When Mn3ZnLi2O8 (P213) is measured, the volume is 9.82 Å³/atom (diffraction).
Task: estimate the DFT (r2SCAN) result for Mn3ZnLi2O8 (#198).
Answer: average volume per atom 10 Å³/atom

Task: estimate the r²SCAN+rVV10 result for Cd2RuCl6 (Pnnm).
Answer: average volume per atom 22 Å³/atom

Task: estimate the r²SCAN+rVV10 result for CsSe3S3 (#2).
Answer: average volume per atom 31 Å³/atom

Task: estimate the DFT (r2SCAN) result for Hf16N (#164) (non-spin-polarized).
Answer: average volume per atom 21 Å³/atom

Q: What does r²SCAN+U give for Mg6BiYO9 (#11)?
A: The average volume per atom is 12 Å³/atom.

Task: estimate the r²SCAN+rVV10 result for Be4MgSe2S3 (#5).
Answer: average volume per atom 17 Å³/atom

Q: What does r²SCAN+rVV10 give for MoTe5O18 (#7)?
A: The average volume per atom is 11 Å³/atom.

Q: What does DFT (r2SCAN) give for TcV2 (#164)?
A: The average volume per atom is 13 Å³/atom.

Q: What does DFT (r2SCAN) give for PtNb2S6 (#164)?
A: The average volume per atom is 21 Å³/atom.

In the lab, Ta (P-421m) shows a volume of 18.34 Å³/atom (diffraction).
Task: estimate the DFT (r2SCAN) result for A15 Ta.
Answer: average volume per atom 18 Å³/atom

Task: estimate the DFT (r2SCAN) result for SnAl2BeN4 (#8).
Answer: average volume per atom 11 Å³/atom

Task: estimate the DFT (r2SCAN) result for MoNb2O8 (#8).
Answer: average volume per atom 14 Å³/atom

Task: estimate the DFT (r2SCAN) result for AlCuGeSiP4 (#7).
Answer: average volume per atom 19 Å³/atom

Task: estimate the r²SCAN+rVV10 result for SmTlSi (Cmcm).
Answer: average volume per atom 24 Å³/atom

Task: estimate the DFT (r2SCAN) result for Ag2HgGeSe2S2 (C2).
Answer: average volume per atom 25 Å³/atom

Q: What does DFT (r2SCAN) give for Ca15Eu(O2)16 (C2)?
A: The average volume per atom is 12 Å³/atom.

Task: estimate the r²SCANh result for Zn16Sn15O48Se (#146).
Answer: average volume per atom 11 Å³/atom

Task: estimate the DFT (r2SCAN) result for Ga4Pt3La (#123).
Answer: average volume per atom 19 Å³/atom

Task: estimate the r²SCAN+rVV10 result for SnMg2P2Te (#119).
Answer: average volume per atom 27 Å³/atom

As measured, Nb2O5 (C2/c) has a volume of 11.91 Å³/atom (diffraction).
Task: estimate the DFT (r2SCAN) result for B-Nb2O5 (#15).
Answer: average volume per atom 12 Å³/atom

Task: estimate the r²SCAN+rVV10 result for TiV2MoO10 (P21).
Answer: average volume per atom 15 Å³/atom

Task: estimate the DFT (r2SCAN) result for CaRb2O2 (#72).
Answer: average volume per atom 22 Å³/atom

When ZrRh3 (Pm-3m) is measured, the volume is 14.68 Å³/atom (diffraction).
Q: What does DFT (r2SCAN) give for L12 ZrRh3 (Pm-3m)?
A: The average volume per atom is 15 Å³/atom.

In the lab, Cu9BaGe4 (I4/mcm) shows a volume of 14.91 Å³/atom (diffraction).
Task: estimate the DFT (r2SCAN) result for Cu9BaGe4 (#140).
Answer: average volume per atom 15 Å³/atom